Computed values

MgWN2 (P63/mmc) by HSE06 hybrid DFT (remark: doubtful: two programs disagree under PBEsol) -> effective mass of electrons 0.42 m_0
TaVPt8 (Cmmm), on the lattice of ZrTaPt8 by rMS-RPBEl -> calculated E<sub>g</sub> 0.00 eV
ordered In<sub>0.5</sub>Ga<sub>0.5</sub>Bi (P-4m2, No. 115) by DFT (PBEsol) -> compression modulus 39 GPa
UCu2P2 (P-3m1), +1.5% biaxial strain in the (10-10) plane by TM -> DOS near E<sub>F</sub> (about ±0.2 eV) 0.522 states/eV per atom, DOS spin polarization near E<sub>F</sub> 98.12 %, largest local magnetic moment (spin contribution) 1.989 μB; vs measured: unstrained UCu2P2 (P-3m1): ordered moment = 2 μB (for U)
Sn<sub>2</sub>ZnO<sub>2</sub>Cl<sub>2</sub> (C2/m, No. 12) by HSE06 hybrid DFT -> theoretical density 4.579 g cm⁻³, average nearest-neighbor distance 2.217 angstrom, unit-cell edge length a 11.84 angstrom, b-axis lattice constant 3.589 angstrom, c lattice constant 8.172 angstrom, ∠(a, c) of the conventional cell 122.1 degrees
Na<sub>2</sub>MgH<sub>4</sub> (I4/mmm, No. 139) by DFT (PBEsol) (remark: doubtful) -> effective mass of electrons 0.57 m_0
Zr2TiNi2Si3 (Cmc21) by HSE06 hybrid DFT -> DOS near E<sub>F</sub> (about ±0.4 eV) 0.367 states/eV per atom
HfZr2Se6 (P-31m), P-31m order with 67% unlike pairs by HSE06+D3 -> cell volume per atom 25.8 Å³/atom